formula	symmetry	case	functional	remark	result	experiment
SrCaAu₂Zn	Imm2	ε_[001] = +1%, uniaxial	r2SCAN	without LO-TO splitting	top optical phonon 159 cm-1	-
Sc₂NiZn	Fm-3m	-	PBEsol	without LO-TO splitting	top optical phonon 246 cm-1	-
As₃PTe₆	Pm	-	PET-OMat-S+D3(BJ) (machine-learned potential)	-	lowest optical phonon at the zone centre (negative if imaginary) 45.57 cm⁻¹	-
ordered AlAs₀.₅Sb₀.₅	R3m	ε_[11-20] = +1%, uniaxial	PET-MAD-S 1.6 (machine-learned potential)	-	mean lattice thermal conductivity at 300 K 37.87 W/(m K); lattice thermal conductivity across the c axis at 300 K 40.55 W/(m K); lattice thermal conductivity along the c axis at 300 K 32.52 W/(m K); mean lattice thermal conductivity at 300 K with a single isotope of each element 38.55 W/(m K)	-
NbTiSb	P4/nmm	-	LDA	-	energy of formation -0.3 eV/atom	-
IrO2	P42/mnm	-	PBEsol	-	volume 11 Å³/atom	volume = 10.68 Å³/atom (diffraction)
FeNi₃	P4/mmm	-	r2SCAN-L	not the ground state	theoretical band gap 0.0 eV	-
Fe₃In	Pm-3m	-	HSE06	-	theoretical band gap 0.0 eV	-
Si₃Se₄	Pbam	+1.6% uniaxial deformation along [010], cell otherwise fixed	PBEsol	doubtful: a control may not isolate what it is meant to, or may not be quite as described; without LO-TO splitting	top optical phonon 378 cm-1	-
ordered SrSe₀.₈Te₀.₂	I4/m	-	LDA	-	hole mass (harmonic mean over directions) 0.389 m_e	-
AgZrRuRh	F-43m	-	r2SCAN-L	-	theoretical band gap 0.0 eV	-
MgLaCd₂	Fm-3m	-	r2SCAN	-	electron-phonon coupling constant λ 0.324; electrons' mean free path at 300 K 9.888 nm	-